DFT results

PdPtCu$_2$O$_4$ (P2/m, No. 10) (uniaxially strained by -1% along [001]) was studied in optB88-vdW, where its N(E) within ~0.2 eV of E$_F$ equals 0.726 states/eV per atom.
rutile NbO2 (P42/mnm) was studied in DFT (PBEsol), where its volume per atom equals 11.6 Å3/atom. In the lab, NbO2 (I41/a) shows a volume of 11.72 Å³/atom (diffraction).
KTaI$_6$ (C2/m, No. 12) was studied in DFT (LDA) (remark: doubtful: it includes the strain energy of another functional's geometry), where its E$_f$ equals -1.12 eV per atom.
Mn$_2$RuZnC (P4/mmm, No. 123) was studied in SCAN (remark: not the ground state; doubtful), where its volume per atom equals 12.3 Å3/atom.
Within DFT (r2SCAN), Ti$_5$Mo$_4$Ni (P4/mmm, No. 123) is found to have a ρ of 7.424 g/cm3, a mean nearest-neighbor separation of 2.695 angstrom, a cell length a of 3.132 angstrom, a cell length c of 15.54 angstrom and an average nearest-neighbor distance at the 8-coordinate Ni site of 2.665 angstrom.
Within r2SCAN50, MgHgSe$_2$ (P-4m2, No. 115) is found to have a theoretical electronic band gap of 3.69 eV.
Within DFT (r2SCAN), CdGe$_3$C$_2$ (P3m1, No. 156) is found to have an E$_f$ of 0.87 eV per atom.
GeSb$_2$Te$_4$ (I-4m2, No. 119) was studied in HISS, where its theoretical electronic band gap equals 0.00 eV.
Y3Ni3Zn2N2 (R-3m) was studied in DFT (r2SCAN), where its volume per atom equals 15.7 Å3/atom.
Within DFT (PBEsol), PbFe2F6 (P-31m) is found to have a N(E) within ~0.2 eV of E$_F$ of 0.826 states/eV per atom, a spin polarization P close to the Fermi level of -100 % and a largest atomic spin magnetic moment of 3.643 Bohr magnetons.
Within DFT (r2SCAN), Hf$_4$Ir (Ibam, No. 72) (fixed Hf$_4$Co cell) is found to have a N(E) within ~0.2 eV of E$_F$ of 0.939 states/eV per atom.
MoNbAs$_3$ (C2/m, No. 12) (biaxially strained by -2.4% in the (100) plane, cell otherwise fixed) was studied in hybrid DFT (HSE06), where its theoretical electronic band gap equals 0.00 eV.
Within DFT (r2SCAN), V$_3$Ag$_2$ (I4/mmm, No. 139) (fixed Ti$_3$Ag$_2$ cell) is found to have a C33 of 62.61 GPa, a C44 of 34.15 GPa, a Poisson's ratio (Hill) of 0.267, an aggregate compressional wave velocity V$_P$ of 3.676 km s⁻¹, a transverse elastic wave velocity in the polycrystal of 2.071 km s⁻¹ and a θ$_D$ from elastic constants of 267.1 K.
In$_2$ZrCl$_6$ (R-3, No. 148) was studied in rev-vdW-DF2, where its electron effective mass m* equals 1.85 m_e.
HfZr$_2$N (Immm, No. 71) was studied in PET-OMat-S (machine-learned potential), where its bulk elastic modulus equals 132 GPa.
TaCo2Al5 (I4/mmm) (at 6 GPa) was studied in DFT (LDA), where its optical reflectivity at a wavelength of 589 nm equals 55.67 %, its refractive index n (λ = 589 nm) equals 3.677, its k at 589 nm equals 3.362, its refractive index n (λ = 193 nm) equals 1.703 and its k at 193 nm equals 2.586.
Within DFT (r2SCAN), L21 Co$_2$FeAl is found to have a net magnetic moment μ of 1.25 Bohr magnetons per atom. In the lab, Co2FeAl (Fm-3m) shows a saturation moment per atom of 1.3 μB (Heusler).
Within TM, GaB$_5$N$_3$P$_3$ (Cm, No. 8) is found to have a N(E) within ~0.4 eV of E$_F$ of 0.140 states/eV per atom.
Within DFT (r2SCAN), BaSr$_2$CaS$_4$ (Cmmm, No. 65) (biaxially strained by -3% in the (001) plane, cell otherwise fixed) is found to have a hole effective mass (harmonic mean over directions) of 0.558 m_e, a strain energy per atom of 21.57 meV atom⁻¹ and a mean biaxial stress (tension positive) of -4.345 GPa.
Within rSCAN, NbRuMo$_6$ (P4/mmm, No. 123) is found to have a N(E) within ~0.2 eV of E$_F$ of 0.847 states/eV per atom.
Within PBEsol+SOC, UPd2Ga2 (I4/mmm) is found to have a N(E) within ~0.4 eV of E$_F$ of 1.532 states/eV per atom, a largest atomic spin magnetic moment of 2.010 Bohr magnetons and a largest orbital moment magnitude on any atom of 2.877 Bohr magnetons.
Within DFT (r2SCAN), L12 Pd$_3$Sn (-1% (001) biaxial strain) is found to have a volume per atom of 15.9 Å3/atom. In the lab, unstrained Pd3Sn (Pm-3m) shows a volume of 15.71 Å³/atom (diffraction).
Within r2SCAN+D3(BJ), Hf$_3$Te$_2$ (I4/mmm, No. 139) (-1.2% (001) biaxial strain) is found to have a cell length a of 3.634 angstrom, a cell length c of 18.32 angstrom, a ρ of 10.85 g/cm3, a mean nearest-neighbor separation of 2.923 angstrom, a min. Te–1NN distance of 2.890 angstrom and a largest Te–ligand distance in the first coordination shell of 3.054 angstrom. Measurements on unstrained Hf3Te2 (I4/mmm) find a = 3.684, c = 17.901 Å (cell quoted from ICSD entry 75936).
ScGa$_2$AlN$_4$ (Pm, No. 6) ([100]–[010] shear strain: +6.75%) was studied in r2SCAN0, where its theoretical minimum vertical band gap equals 4.836 eV.
Within rMS-RPBEl, V2WSi6 (C222) (-2% uniaxial strain along [001]) is found to have a N(E) within ~0.2 eV of E$_F$ of 0.390 states/eV per atom.
Within MS2, Al$_3$In$_3$P$_2$N$_3$Sb (Pmm2, No. 25) is found to have a N(E) within ~0.4 eV of E$_F$ of 0.234 states/eV per atom.
Within MACE-MPA-0 (machine-learned potential), Cd$_7$BeS$_6$Se$_2$ (P3m1, No. 156) (+1% (11-20) biaxial strain) is found to have a strain energy per atom of 1.229 meV atom⁻¹ and a mean biaxial stress (tension positive) of 0.778 GPa.
Within HSE06+D3, C$_6$H$_{16}$Ga$_2$Cl$_4$N$_2$ (P-1, No. 2) is found to have a volume per atom of 11.6 Å3/atom.
CaAg$_2$ (P6/mmm, No. 191) was studied in PET-OMat-S (machine-learned potential), where its lowest Γ-point phonon frequency excluding acoustic modes (imaginary reported as negative) equals 53.98 cm-1.
Within DFT (LDA), FeB-type MnB (Pnma) (+1.5% biaxial strain in the (010) plane) is found to have a N(E) within ~0.2 eV of E$_F$ of 0.754 states/eV per atom, a spin polarization P close to the Fermi level of 38.88 % and a largest atomic spin magnetic moment of 1.804 Bohr magnetons.
Within r2SCAN+D3(BJ), C$_{20}$H$_{10}$N$_4$S$_2$ (P-1, No. 2) is found to have a largest H–ligand distance in the first coordination shell of 1.082 angstrom.
In$_4$AlP$_3$As$_2$ (Imm2, No. 44) was studied in r2SCAN50, where its photon energy at which the absorption coefficient reaches 10 μm⁻¹ equals 4.198 eV, its optical reflectivity at a wavelength of 589 nm equals 20.96 %, its refractive index n (λ = 589 nm) equals 2.689, its k at 589 nm equals 0.000, its refractive index n (λ = 193 nm) equals 3.779 and its k at 193 nm equals 1.612.